DFT results

Hg₃Zn₃S₅Se [No. 156], gallium substituting for zinc (site 3 of 3), substituted fraction x = 1/9
functional: DFT (PBEsol)
lattice constant a: 3.994 Å
lattice constant c: 19.97 Å
mean distance from the doped site to its 4 nearest neighbours: 2.424 Å
change in volume per atom: 1.086 %

Sb2Te3 [R-3m], Sn substituting for Sb, under -1% of biaxial strain in the (0001) plane, 1 in 14
functional: PBE+D3(BJ)
lattice constant a: 4.229 Å
lattice constant c: 30.42 Å
mean distance from the doped site to its 6 nearest neighbours: 3.093 Å
change in volume per atom: -0.441 %

Zn₈S₇Te [No. 156]
functional: DFT (PBEsol)
lattice constant a: 3.850 Å
lattice constant c: 25.22 Å

TiCrN₂ [No. 123]
functional: DFT (PBEsol)
lattice constant a: 2.940 Å
lattice constant c: 4.132 Å

Mg₂Cd₃In₃ [No. 1]
functional: DFT (PBEsol)
lattice constant a: 4.424 Å
lattice constant b: 5.498 Å
lattice constant c: 8.310 Å
density: 6.814 g/cm³
mean distance to the nearest neighbour: 3.104 Å
mean distance from Mg to its 12 nearest neighbours: 3.157 Å

Cu2Sb-type dimanganese arsenide
functional: DFT (PBE)
lattice constant a: 3.609 Å
lattice constant c: 6.320 Å
measured: a = 3.78, c = 6.28 Å (tetragonal Cu2Sb-type)

C54 titanium disilicide [No. 70], gallium substituting for silicon, doped with 4.17% gallium
functional: DFT (PBEsol)
lattice constant a: 4.770 Å
lattice constant b: 8.193 Å
lattice constant c: 8.525 Å
mean distance from the doped site to its 10 nearest neighbours: 2.679 Å
change in volume per atom: 0.662 %

Cu3Au-type HfRh₃
functional: r2SCAN meta-GGA
lattice constant a: 3.913 Å
measured: a = 3.916 Å (Cu3Au type)